According to DFT (PBE), C15 ZrMn₂ (ferromagnetic) has a magnetic moment of 0.51 μ_B/atom.

According to DFT (PBEsol), rhombohedral Sb₂MnFeO₆ [R3] has a magnetic moment of 0.10 μ_B/atom.

At the r2SCAN meta-GGA level, rhombohedral Cu₂Sc₃GaO₈ [R3̄m] (+3% biaxial strain parallel to (112̄0)) shows a magnetic moment of 0.14 μ_B/atom.

At the DFT (PBE) level, orthorhombic TaMoCo₂Al₄ [Pmm2] (remark: not the ground state) shows a magnetic moment of 0.20 μ_B/atom.

According to r2SCAN+rVV10, hexagonal Fe₂AsBr [P6̄m2] has a magnetic moment of 1.36 μ_B/atom.

At the DFT (PBE) level, stannite copper manganese tin sulfide [I4̄2m] (ε_[100] = -0.75%, uniaxial) shows a magnetic moment of 0.61 μ_B/atom. In experiments on unstrained Cu2MnSnS4 (I-42m), the saturation moment per atom is 0.5875 μB (in a saturating field, 1.4 K, vibrating-sample magnetometry).

At the DFT (PBEsol) level, tetragonal FePt₄Co₃ [P4̄m2] (+0.75% biaxial strain parallel to (001)) shows a magnetic moment of 1.15 μ_B/atom.

According to rev-vdW-DF2, monoclinic LiP₂VSe₆ [C2] has a magnetic moment of 0.20 μ_B/atom.

According to MS2, tetragonal MnCoPd₃Ni₃ [P4̄m2] (ε_[001] = +2%, uniaxial) has a magnetic moment of 1.14 μ_B/atom.

According to DFT-LDA, orthorhombic CuAsF₄ [Cmmm] (under 12 GPa pressure) has a magnetic moment of 0.00 μ_B/atom.

According to r2SCAN meta-GGA, CoFe2CrO6 [C2/m] has a magnetic moment of 0.10 μ_B/atom.

At the SCAN level, trigonal CoMg₂ [P3̄m1] shows a magnetic moment of 0.53 μ_B/atom.

According to DFT (PBE), CuCr4AlS8 [F-43m] has a magnetic moment of 0.86 μ_B/atom.

According to r2SCAN meta-GGA, Rb6FeO4 [P63mc] has a magnetic moment of 0.00 μ_B/atom.

According to PBE+U, orthorhombic Sr₂ScMn₃O₇ [Pmmm] has a magnetic moment of 1.00 μ_B/atom.

At the DFT (PBEsol) level, MnRhGe [P-62m] (-2% uniaxial strain along [1-100]) shows a magnetic moment of 1.28 μ_B/atom.

At the DFT (PBE) level, cubic CoNi₂Si [Fm3̄m] shows a magnetic moment of 0.30 μ_B/atom.

At the DFT (PBE) level, Mn3Co2Pt5 [P2/m] shows a magnetic moment of 1.65 μ_B/atom.

According to DFT (PBEsol), CuCoPtNi [Pmmm] (+1.5% biaxial strain in the (100) plane) has a magnetic moment of 0.69 μ_B/atom.

At the SCAN level, PdCo2B [Pnma] shows a magnetic moment of 0.73 μ_B/atom.

According to PBE+U, rhombohedral LiFeC₂O₆ [R32] (ε_[0001] = -0.75%, uniaxial) has a magnetic moment of 0.50 μ_B/atom.

At the DFT (PBE) level, tetragonal Mn₃Se₂ [P4mm] (+4.5% shear, axes [100] and [001]) shows a magnetic moment of 1.16 μ_B/atom.

At the DFT (PBEsol) level, trigonal CoAg₂Al [P3m1] (under 10 GPa pressure) shows a magnetic moment of 0.18 μ_B/atom.

According to HSE06 hybrid DFT, tetragonal Nd₂NiO₄ [I4/mmm] (under 9 GPa pressure) (remark: not the ground state) has a magnetic moment of 1.14 μ_B/atom.